{"formula": "AlBGa4N6", "sg": "P3m1", "xc": "evGW@r²SCAN", "theoretical smallest valence-to-conduction band gap at the same k-point [eV]": 4.151}
{"formula": "Hf2CoPd9", "sg": "P4/mmm", "xc": "PBEsol+DMFT", "max. long-lived d moment (PM state) [Bohr magnetons]": 1.879, "maximum equal-time d-shell moment [Bohr magnetons]": 1.983}
{"formula": "rock-salt CdS", "case": "(111)-plane biaxial strain: +3.6%", "xc": "DFT (LDA)", "E_strain [meV atom⁻¹]": 19.66, "mean in-plane normal stress in the tension-positive convention [GPa]": 4.350}
{"formula": "Pb4Se7Zn3", "sg": "R3m", "xc": "DFT-PBEsol", "theoretical band gap Eg [eV]": 0.0}
{"formula": "HLa2NaO3", "sg": "Immm", "xc": "TASK", "orientationally averaged effective hole mass (harmonic average) [m_0]": 3.571}
{"formula": "FeRu2Ti3", "sg": "P4/mmm", "case": "pressurized to 12 GPa", "xc": "OFR2", "mean density of states in a window of roughly ±0.2 eV centred on EF [states/eV per atom]": 0.270}
{"formula": "Se2SiTa", "sg": "P6_3/mmc", "xc": "DFT-r2SCAN", "mean density of states in a window of roughly ±0.2 eV centred on EF [states/eV per atom]": 0.345, "Hill-averaged shear modulus GH [GPa]": 36.96, "E_Hill [GPa]": 94.38, "C11 [GPa]": 143.0, "C12 [GPa]": 37.46, "C13 [GPa]": 20.69}
{"formula": "O9P2Pt4", "sg": "Pnma", "xc": "DFT-PBEsol", "remark": "without LO-TO splitting", "highest phonon wavenumber at q = 0 (without LO–TO splitting) [cm^-1]": 1148}
{"formula": "C6H6N2O2", "sg": "Pna2_1", "xc": "DSH", "theoretical band gap Eg [eV]": 5.5}
{"formula": "CFe2LaZn2", "sg": "P4/mmm", "xc": "DFT-PBEsol", "remark": "doubtful: the cell is unstable against strain in DFT", "bulk modulus K [GPa]": 149}
{"formula": "Cd2MgTe7Zn4", "sg": "R3m", "xc": "DFT-HSE06", "theoretical band gap Eg [eV]": 1.8}
{"formula": "La3Tl", "sg": "Pm-3m", "xc": "DFT (LDA)", "volume [Å3/atom]": 30, "expt.": "volume 33.75 Å³/atom (diffraction)"}
{"formula": "CrSe4Ta2", "sg": "C2/m", "xc": "PET-OMat-S (machine-learned potential)", "remark": "without LO-TO splitting", "highest phonon wavenumber at q = 0 (without LO–TO splitting) [cm^-1]": 255}
{"formula": "Pd7Hg", "sg": "Fm-3m", "xc": "PET-MAD-S 1.6 (machine-learned potential)", "lowest optical phonon frequency at Γ (imaginary shown as negative) [cm^-1]": 91.84}
{"formula": "CuZn2P2O8", "sg": "P-1", "xc": "GAM", "remark": "doubtful: it includes the strain energy of another functional's geometry", "ΔEf [eV atom⁻¹]": -1.7}
{"formula": "Br4NbOTl", "sg": "C2", "case": "(010)-plane biaxial strain: -0.8%", "xc": "rev-vdW-DF2", "effective mass of electrons [m_0]": 0.84}